Calculated properties

formula & symmetry & system & functional & result & experimental value \\
\hline
ReBe20B2 & Fd-3m & - & DFT-r2SCAN & volume 7.9 Å³/atom & - \\
calcium carbodiimide (CaCN2) & Pnnm & - & AFQMC on cohesion (against r2SCAN) & correction by AFQMC to the cohesive energy -0.12 eV per atom & - \\
TiMnAs & P4/nmm & - & DFT-r2SCAN & volume 14.4 Å³/atom & - \\
V-Ni-Be compound VNi5Be2 & P4/mmm & - & DFT-r2SCAN & volume 9.8 Å³/atom & - \\
FeO & Cccm & transition: Néel & r2SCAN+U linear response & Curie-Weiss temperature by linear response -610 K & FeO (Fm-3m): Curie-Weiss temperature -570 K (fit above 198 K; probably not exactly stoichiometric, magnetic susceptibility) \\
LiBa2ScO4 (lithium barium scandium oxide) & P4/mmm & - & DFT-r2SCAN & formation energy -2.92 eV/atom & - \\
ScCrH4 (scandium chromium hydride) & P4/mmm & - & DFT-r2SCAN & magnetic moment 0.50 μB/atom & - \\
manganese hexafluorozirconate (MnZrF6) & P42/m & - & r2SCAN+U & formation energy -3.65 eV/atom & - \\
Pb6Mg2Ge11O30 & P3 & - & r2SCAN+rVV10 & density 6.79 g/cm³; energy above competing phases 26 meV/atom & - \\
BiC6F3 & P3m1 & - & r2SCAN+rVV10 & volume 12.2 Å³/atom & - \\
Ba2HfO4 (barium hafnium oxide) & I4/mmm & - & DFT-r2SCAN & bulk modulus 120 GPa & - \\
NaBeF3 & P213 & gap: HSE06 & the Bethe-Salpeter equation (on r2SCAN's bands) & binding energy of the lowest singlet exciton by the Bethe-Salpeter equation 2.310 eV; height of the first bright exciton above the lowest singlet 477 meV; total oscillator strength of the first bright exciton 5.83 per nm³; best-polarised oscillator strength of the first bright exciton 5.8 per nm³; height of the lowest singlet exciton above the lowest triplet 207.5 meV & - \\
Rb2RuF6 (rubidium ruthenium fluoride) & P-3m1 & - & DFT-PBE & magnetic moment 0.22 μB/atom & - \\
HgPtF6 (mercury platinum fluoride) & C2/m & - & DFT-r2SCAN & computed band gap 2.09 eV & - \\
KAgPdBr6 (potassium silver palladium bromide) & R3 & - & DFT-r2SCAN & volume 28.7 Å³/atom & - \\
NaBiO2 (sodium bismuth oxide) & C2/c & - & DFT-PBE & volume 16.1 Å³/atom & volume 15.60 Å³/atom (diffraction) \\
SrLuAlO4 (strontium lutetium aluminum oxide) & C2/m & - & DFT-HSE06 & computed least direct gap 5.64 eV & - \\
double perovskite Sr2LaBiO6 & - & - & DFT-r2SCAN & density 6.47 g/cm³; cohesive energy 5.28 eV/atom & - \\
CuZn2InS4 (copper zinc indium sulfide) & P-4m2 & - & DFT-HSE06 & computed least direct gap 0.69 eV; density 4.29 g/cm³ & - \\
NaSr2LaTe4 & P2/m & - & DFT-HSE06 & computed band gap 1.69 eV & - \\
hafnium tritelluride (HfTe3) & P21/m & - & r2SCAN+rVV10 & density 8.00 g/cm³; energy above competing phases 13 meV/atom; cohesive energy 4.28 eV/atom; states at Fermi level 0.30 per eV per atom & - \\
WCoB2 (tungsten cobalt boride) & Pnma & - & DFT-r2SCAN & density 12.20 g/cm³; energy above competing phases 73 meV/atom; cohesive energy 6.56 eV/atom; states at Fermi level 0.49 per eV per atom & - \\
hexagonal lanthanum oxysulphide & - & - & r2SCAN+rVV10 & volume 19.7 Å³/atom & volume 19.70 Å³/atom (diffraction) \\
CdZrF6 & Fm-3m & - & DFT-PBE & formation energy -3.18 eV/atom & - \\